Calculated properties

Calculations on MgMnTeO6 (P-31c, no. 163) with r2SCAN+U yield a formation energy of -1.88 eV/atom.
Calculations on MnAuSn (F-43m) with r2SCAN + SOC yield a spin magnetisation of 0.76 T. Experiment gives it a saturation moment per atom of 1.267 μB (saturation magnetisation).
Calculations on NiB (Pnma, no. 62) with DFT (r2SCAN) yield a states at the Fermi level per eV per atom of its element (Ni 3d) of 0.48 and a states at the Fermi level per eV per atom of its element (B 2p) of 0.21.
With r2SCAN+U, we obtain for LaCrSnO6 (P-31c) a quadrupole coupling size (Cr) of 38.1 MHz, a highest NQR line (Cr) of 19.0 MHz, a field gradient Vzz (Sn) of 3.89 ×10²¹ V/m², a field gradient's asymmetry (Sn) of 0.00, a field gradient Vzz (O) of 3.74 ×10²¹ V/m² and a field gradient's asymmetry (O) of 0.94.
Calculations on Fe4Rh5Au (P4/mmm, no. 123) with DFT (r2SCAN) yield an interband ε2 (3 eV) of 21 and an interband ε2 (5 eV) of 6.0.
Calculations on RaAmTa2O7 (Immm) with DFT (r2SCAN) yield a formation energy of -3.23 eV/atom.
Calculations on YIrIn4 (Cmcm) with DFT (r2SCAN) yield a unscreened plasma energy of free electrons of 4.58 eV, a least unscreened plasma energy over polarisations of 3.54 eV, a lowest plasmon of 12.61 eV, a plasmonic quality −ε1/ε2 at 633 nm of 0.05, a sunlight absorbed by an opaque piece of 39 % and a daylight through a 10 nm film of 19 %.
With r2SCAN+rVV10 shifted to the HSE06 gap, we obtain for Ge(BF4)2 (C2, no. 5) a refractive index at long wavelengths of 1.50, an electronic permittivity of 2.24, a refractive index at 589 nm of 1.51, a birefringence at long wavelengths of 0.036, a birefringence at 589 nm of 0.039 and a Abbe number of 59.
With r2SCAN+rVV10, we obtain for Y3BBi (Cmmm, no. 65) a magnetic moment of 0.13 μB/atom.
Calculations on K2U3N6 (C2/m, no. 12) with DFT (r2SCAN) yield a field gradient Vzz (K) of -3.72 ×10²¹ V/m², a field gradient's asymmetry (K) of 0.04, a quadrupole coupling size (K) of 5.42 MHz and a highest NQR line (K) of 2.71 MHz.
Calculations on the 193Ir Mössbauer spectrum of LaIrPtGa2 (P4/nmm) with DFT (r2SCAN) yield an isomer shift against Ir metal (Ir) of -0.06 mm/s.
Calculations on MoPd12Sn3 (P4/mmm, no. 123) with DFT (r2SCAN) yield a theoretical band gap with spin-orbit coupling of 0.00 eV.
Calculations on FeNi4 (Immm, no. 71) with DFT (r2SCAN) yield a plasma frequency of 6.52 eV, a rms Fermi velocity of 4.21 ×10⁵ m/s, a resistivity times mean free path of 7.36 ×10⁻¹⁶ Ω m², a lowest plasma frequency of 6.00 eV, a highest plasma frequency of 7.42 eV and a resistivity times mean free path along best axis of 4.71 ×10⁻¹⁶ Ω m².
Calculations on WMo2Se2S4 (P-6m2, no. 187) with r2SCAN+rVV10 yield a volume of 19.5 Å³/atom.
With hybrid DFT (HSE06), we obtain for C24H16Cd2N14O6 (P-1, no. 2) a theoretical band gap of 2.95 eV.
Calculations on CsLiZrCl6 (P-31c, no. 163) with r2SCAN+rVV10 shifted to the HSE06 gap yield an onset of direct absorption at 1 per μm of 5.15 eV, a theoretical onset above band gap of 0.03 eV, an onset of direct absorption at 10 per μm of 5.24 eV, a direct absorption at 589 nm of 0.00 per μm and an efficiency of an ideal solar cell 0.5 μm thick by direct absorption of 0.0 %.